Calculated properties

Hf2AlC MAX phase
functional: PET-MAD-S 1.6 (machine-learned potential)
remark: without LO-TO splitting
highest optical phonon frequency at Γ: 603 cm⁻¹

tetragonal Ti6CoPt (space group I4/mmm, tetragonal)
functional: PET-OMat-S (machine-learned potential)
heat of formation: -0.34 eV atom⁻¹

trigonal Te (space group P3_221, trigonal)
functional: DFT-LDA
lowest ω_opt(Γ) (< 0 if imaginary): 78.01 cm⁻¹

hexagonal VPd3 (space group P6_3/mmc, hexagonal)
functional: HISS
V/N: 15.4 A^3/atom
measured: VPd3 (I4/mmm): volume 14.34 Å³/atom (diffraction)

tetragonal Ti4O5 (space group I4/m, tetragonal), (001) biaxial strain, ε = +1%
functional: hybrid DFT (HSE06)
V/N: 10.0 A^3/atom

C8H16N2O8S2 (space group P-1), at 4.5 GPa
functional: DD-r2SCANH
calculated E_g: 6.13 eV

trigonal SrMnTeO6 (space group P312, trigonal)
functional: r2SCAN+rVV10
magnetic moment per atom: 0.33 μB/atom

trigonal SiC (space group P3m1, trigonal)
functional: hybrid DFT (HSE06)
calculated smallest valence-to-conduction band gap at the same k-point: 3.887 eV
measured: SiC (cubic, F-43m): smallest direct gap 6.0 eV (300 K)

tetragonal MnPt7Si2 (space group I4/mmm, tetragonal)
functional: MACE-MPA-0 (machine-learned potential)
heat of formation: -0.59 eV atom⁻¹

rhombohedral Sc3C (space group R-3c, rhombohedral)
functional: DFT (PBEsol)
V/N: 18.5 A^3/atom

tetragonal MgHg2ZnTe4 (space group I-4, tetragonal)
functional: vdW-DF-C09
electron effective mass m*: 0.06 mₑ

PdPt4Ni3 (space group I4/mmm), +0.5% biaxial strain in the (110) plane
functional: PET-OMat-S (machine-learned potential)
V/N: 13.9 A^3/atom